| crystal | symmetry | method | remark | average volume per atom [Å³/atom] | expt. |
|---|---|---|---|---|---|
| AuCaIn<sub>2</sub> | No. 63 | r2SCAN meta-GGA | - | 23.6 | volume = 23.29 Å³/atom (diffraction) |
| In<sub>6</sub>Pd<sub>2</sub>Rh | No. 164 | PET-OMat-S (machine-learned potential) | - | 22.4 | - |
| ordered Cr<sub>3</sub>Sn<sub>0.25</sub>Si<sub>0.75</sub> | No. 202 | MACE-MPA-0 (machine-learned potential) | - | 11.9 | - |
| CdClSbTe<sub>2</sub> | No. 12 | PET-MAD-S 1.6 (machine-learned potential) | - | 32.3 | - |
| CaNbO<sub>6</sub>V | No. 8 | PET-MAD-S 1.6+D3(BJ) (machine-learned potential) | doubtful: the cells may differ in a second way, such as a distortion that only some of them made, so their differences needn't come from the stated change | 12.8 | - |
| Ta8NiPt3 | P422 | DFT (PBEsol) | - | 16.8 | - |
| CoGeLa<sub>2</sub>Si | No. 8 | PET-OMat-S (machine-learned potential) | - | 22.8 | - |
| Al<sub>3</sub>GaIn<sub>2</sub>N<sub>12</sub>Sc<sub>6</sub> | No. 2 | PET-OMat-S (machine-learned potential) | - | 10.9 | - |
| BeS | No. 164 | rev-vdW-DF2 | - | 15.7 | - |
| InKTe<sub>2</sub> | No. 140 | r²SCAN+SOC | - | 35.2 | volume = 33.53 Å³/atom (diffraction) |
| Sr2ScTiO6 | Fm-3m | MACE-MPA-0 (machine-learned potential) | - | 13.2 | - |
| Ag<sub>2</sub>GaInTe<sub>4</sub> | No. 121 | PET-OMat-S (machine-learned potential) | - | 33.4 | - |
| Fe3Pt5CoNi | Pm | BEEF-vdW | - | 14.0 | - |
| Cd<sub>2</sub>GaNO<sub>2</sub> | No. 36 | DFT (PBEsol) | - | 14.4 | - |
| Pb4SnSe2Te3 | I4mm | r2SCAN meta-GGA | - | 32.6 | - |
| As<sub>3</sub>Co<sub>2</sub>Cu<sub>2</sub>Lu<sub>2</sub>P | No. 5 | SevenNet-l3i5 (machine-learned potential) | - | 15.7 | - |